Simulation summary

Compound; Space group; Case; Theory; Remark; Result; experimental value
wurtzite silicon carbide; -; B4-type starting model; PBEsol; -; volume 10.3 Å³ per atom; volume 10.34 Å³/atom (diffraction)
Sr3NbFe2O9; P-3m1, no. 164; -; PBEsol+SOC; -; magnetic moment 0.44 μB per atom; -
Li2CuSbS4; Pc, no. 7; -1% isotropic strain within the (001) plane; HSE06; -; "onset of strong absorption (10 per μm) 2.491 eV; reflectance at 589 nm 22.29 %; refractive index at 589 nm 2.788; extinction coefficient at 589 nm 0.005; refractive index at 193 nm 2.521; extinction coefficient at 193 nm 0.731"; -
thiourea (CH4N2S); Pnma; at 6 GPa; rVV10; doubtful; hole mass (harmonic mean over directions) 0.985 m_e; -
Hf4Se7Te; P3m1; on the lattice of Pt4Se7Te; r2SCAN+SOC; -; calculated band gap 0.00 eV; -
In4GaSb5; I-4, no. 82; -; PET-OMat-S (machine-learned potential); -; formation energy -0.11 eV per atom; -
Fe3Cu4; R3, no. 146; +3% isotropic strain within the (10-10) plane; PET-OMat-S (machine-learned potential); -; volume 12.2 Å³ per atom; -
C28H20F4N6; P2_1/m, no. 11; at 3 GPa; HSE06+D3(BJ); -; calculated band gap 0.24 eV; C28H20F4N6 (P21/m) at ambient pressure: optical gap 0.81 eV (optical charge-transfer band)
Nb7Co; Im-3m, no. 229; -; HSE06; -; magnetic moment 0.03 μB per atom; -
Fe2VCSn; P4/mmm; -; PBEsol; not the ground state; magnetic moment 0.63 μB per atom; -
tetragonal yttrium disilicide; -; under biaxial strain of +1% in the (110) plane, other dimensions fixed; MN12-SX; -; calculated band gap 0.00 eV; unstrained YSi2 (phase not stated): band gap 0 eV (metallic, no gap)
Bi2SbSe4; Imma, no. 74; -; MS-PBEl; -; density of states within about 0.4 eV of the Fermi level 0.342 states/eV per atom; -
Ge5Se4Te; I4/mmm, no. 139; -; r2SCAN; -; volume 23.1 Å³ per atom; -
CuCoSnSe4; Imma, no. 74; +1% isotropic strain within the (001) plane; HSE06; -; calculated band gap 0.77 eV; -
Au2Mn; I4/mmm; -; TPSS; -; magnetic moment 1.36 μB per atom; saturation moment per atom 1.16 μB (in a saturating field, field-induced ferromagnetic state, above 20 kOe)
RuRh2Al3; P4/mmm; on the lattice of RuRh2Ga3; AM05; -; density of states within about 0.2 eV of the Fermi level 0.299 states/eV per atom; -
Ru2Ni3PtAl6; P4/mmm, no. 123; -; r2SCAN; -; bulk modulus 192 GPa; -
V5Ru; P4/mmm, no. 123; -; PBEsol; -; "density of states within about 0.2 eV of the Fermi level 0.915 states/eV per atom; shear modulus (Hill average) 82.01 GPa; Young's modulus (Hill average) 219.3 GPa; elastic constant C11 364.9 GPa; elastic constant C12 151.3 GPa; elastic constant C13 158.9 GPa"; -
Ga7N2P2As3; R3m, no. 160; [0001]–[1-100] shear strain: +1.2%; r2SCAN; -; "energy relative to the unstrained cell 0.387 meV/atom; shear stress 0.568 GPa"; -
Sc2Ru6B; Fm-3m, no. 225; -; r2SCAN-L; -; formation energy -0.25 eV per atom; -
Na2MnS2; Ibam, no. 72; -; r2SCAN; not the ground state; calculated band gap 1.53 eV; -
La2Y2In2O; I4/mmm, no. 139; -; SG4; -; volume 26.4 Å³ per atom; -
SrMg2Ti2O7; Cm, no. 8; Cm ordering, 50% unlike pairs; rigid-ion Morse (force field); doubtful; energy relative to the Imm2 order 151.6 meV/atom; -
GaAl3P2As2; Amm2, no. 38; under biaxial strain of -2.4% in the (010) plane, other dimensions fixed; LDA; -; calculated band gap 1.10 eV; -
CdSb2; P-3m1, no. 164; -; PBEsol; -; "density of states within about 0.2 eV of the Fermi level 0.417 states/eV per atom; shear modulus (Hill average) 20.37 GPa; Young's modulus (Hill average) 53.92 GPa; energy relative to the I4122 structure 35.77 meV/atom; Poisson's ratio (Hill average) 0.324; longitudinal speed of sound in a polycrystal 3.278 km/s"; -
RuCuAl4; C2/m, no. 12; -; LDA; -; density of states within about 0.2 eV of the Fermi level 0.224 states/eV per atom; -
CoNiAl2; P4/mmm, no. 123; -; r2SCAN; -; lowest optical phonon at the zone centre (negative if imaginary) 192.0 cm⁻¹; -
Tl3AgH4; Imm2, no. 44; -; HSE06; -; volume 18.4 Å³ per atom; -
Ni3AgSn3; Cm, no. 8; -; PET-OMat-S (machine-learned potential); -; bulk modulus 97 GPa; -
FeCoPd6; P4/mmm, no. 123; under biaxial strain of -2.25% in the (001) plane, other dimensions fixed; rVV10; -; "energy relative to the unstrained cell 17.88 meV/atom; mean in-plane stress, positive in tension -9.059 GPa"; -
Mg2HgZnS4; R3m; -; vdW-DF-cx; -; volume 22.8 Å³ per atom; -
Co5PtAl6; Cmmm, no. 65; -; LAK; -; "density of states within about 0.4 eV of the Fermi level 0.391 states/eV per atom; spin polarisation near the Fermi level 28.51 %; largest spin moment on one atom 0.876 μB"; -